DFT results

Formula; Symmetry; System; Functional; Result; experiment
C15b HfNi5; -; shear strain of +4.5% between the [110] and [001] directions; SevenNet-0 (machine-learned potential); "strain energy per atom 6.102 meV per atom; shearing stress (τ) 3.522 GPa"; -
delafossite AgInO2; R-3m; +0.5% biaxial strain in the (0001) plane; PBEsol; "cell parameter a 3.295 Å; c lattice constant 18.77 Å; D_calc 7.189 g/cc; mean NN distance 2.092 Å; shortest O nearest-neighbour distance 2.062 Å; distance from O to its farthest first-shell neighbor 2.181 Å"; unstrained AgInO2 (3-layer polytype, R-3m): a = 3.276, c = 18.875 Å (powder X-ray diffraction)